Calculations on SnS<sub>2</sub> in Pa-3, no. 205 with DFT-LDA yield a calculated band gap E<sub>g</sub> of 0.21 eV. As measured, SnS2 (P-3m1) has an optical gap of 2.29 eV (300 K, piezoreflectance).

Calculations on In<sub>2</sub>AlGa<sub>3</sub>P<sub>6</sub> in P1, no. 1 with HSE06 hybrid DFT yield a calculated band gap E<sub>g</sub> of 2.29 eV.

Calculations on RbBaSrO<sub>6</sub>Br in R3m, no. 160 with HSE06 hybrid DFT yield a calculated band gap E<sub>g</sub> of 2.77 eV.

With TM, we obtain for Cs<sub>2</sub>PbBr<sub>4</sub> in C2/m, no. 12 (+1% biaxial strain parallel to (010)) a calculated band gap E<sub>g</sub> of 3.00 eV.